KHI2 (space group I4/mcm), (100) surface, 7.9 Å film
functional: HSE06
computed Eg^dir: 5.048 eV

BaSeS (space group Cmcm), sheet, 3 layers
functional: HSE06+D3
computed Eg^dir: 2.173 eV

NaLiO2 (sodium lithium oxide) (space group No. 194), (11-20)-oriented surface, 8.2 Å thin film
functional: SCAN+rVV10
computed Eg^dir: 2.210 eV

ZnAlNO (space group Pca21), (100) surface, 11.0 Å film
functional: HSEsol
computed Eg^dir: 3.046 eV

KLiO (space group Cmce), (001) surface, 12.8 Å film
functional: GAM
computed Eg^dir: 1.909 eV

In2AgTe3I (space group No. 8)
functional: sX-LDA
computed Eg^dir: 0.989 eV

BaTiS4 (space group C2/c), (001) surface, 13.9 Å film
functional: HISS
computed Eg^dir: 2.831 eV

(0 1 0)-oriented La3NPBi surface (space group No. 11), 8.6 Å thin film
functional: WC
computed Eg^dir: 0.672 eV

Li2SrAg2P2 (lithium strontium silver phosphide) (space group No. 166), (10-11)-oriented surface, 7.4 Å thin film
functional: HSE06
computed Eg^dir: 0.852 eV

Ag2TeI4 (space group No. 87)
functional: N12-SX
computed Eg^dir: 2.406 eV

Ga2Se3 (space group C2/m)
functional: HISS
computed Eg^dir: 2.354 eV
harmonic average of the effective mass of holes over crystal directions: 0.543 m_e
experiment: Ga2Se3 (α, sphalerite, F-43m): smallest direct gap 2.1 eV

Ba2SrS3 (barium strontium sulfide) (space group No. 164), (10-10)-oriented surface, 3.8 Å thin film
functional: HSE06
computed Eg^dir: 2.226 eV

SrSeO4 (strontium selenate) (space group No. 88)
functional: HSE06
computed Eg^dir: 5.973 eV

YMoN3 (yttrium molybdenum nitride) (space group No. 11)
functional: HISS+SOC
computed Eg^dir: 2.861 eV

BaCdOS, (11-20) film, about 8 Å thick (on the ordered crystal's own axes), with Pb for the outermost Ba
functional: HSE06
computed Eg^dir: 3.500 eV

Rb2ZrCl2I4 (space group C2/m), (001) surface, 6.4 Å film
functional: PBEsol
computed Eg^dir: 1.955 eV

post-perovskite calcium tin oxide
functional: HSEsol
computed Eg^dir: 4.279 eV

CdSe (cadmium selenide) (space group No. 136), (0 0 1)-oriented surface, 8.6 Å thin film
functional: HSE06
computed Eg^dir: 2.382 eV
experiment: bulk CdSe (P63mc): band gap 1.7 eV (300 K)

Ca2MoN3 (calcium molybdenum nitride) (space group No. 2)
functional: vdW-DF-C09
computed Eg^dir: 1.029 eV

(1 0 0)-oriented Ag2MgSiTe4 surface (space group No. 121), 6.3 Å thin film
functional: HSE06
remark: doubtful: the cells may differ in a second way, such as a distortion that only some of them made, so their differences needn't come from the stated change
computed Eg^dir: 2.624 eV

(0 1 0)-oriented HgAg2SiS3Te surface (space group No. 8), 11.9 Å thin film
functional: HSE06
computed Eg^dir: 1.969 eV

K2PbSn2Se4 (potassium lead tin selenide) (space group No. 12)
functional: r2SCAN+rVV10
computed Eg^dir: 1.004 eV

InAlCl6 (space group C2)
functional: rVV10
computed Eg^dir: 3.381 eV

CdSr2TeO6 (space group No. 12)
functional: HSE06
computed Eg^dir: 3.546 eV
experiment: CdSr2TeO6 (P21/c): band gap 3.8 eV (powder, diffuse reflectance)

MgZnS2 (magnesium zinc sulfide) (space group No. 122), (1 1 0)-oriented surface, 9.8 Å thin film
functional: HSE06
computed Eg^dir: 3.979 eV

PtS2 (platinum(IV) sulfide) (space group No. 61)
functional: HSE06
computed Eg^dir: 2.303 eV

(11-20)-oriented BiKSTe surface (space group No. 160), 8.6 Å thin film
functional: LDA
computed Eg^dir: 1.597 eV

LaBS3 (space group No. 11)
functional: r2SCAN
computed Eg^dir: 1.714 eV
experiment: LaBS3 (Pna21): band gap 3.18 eV

GaSiO3 (space group No. 162)
functional: HSE06
computed Eg^dir: 5.416 eV

GaAl3P2As2 (space group P3m1), (11-20) surface, 9.8 Å film
functional: HISS
computed Eg^dir: 2.599 eV

(1 1 0)-oriented wurtzite-derived Mg2SbN3 surface, 10.2 Å thin film
functional: HSE06
computed Eg^dir: 2.362 eV

HgZnSe2 (mercury zinc selenide) (space group No. 33), (1 0 0)-oriented surface, 10.7 Å thin film
functional: HSE06
computed Eg^dir: 1.671 eV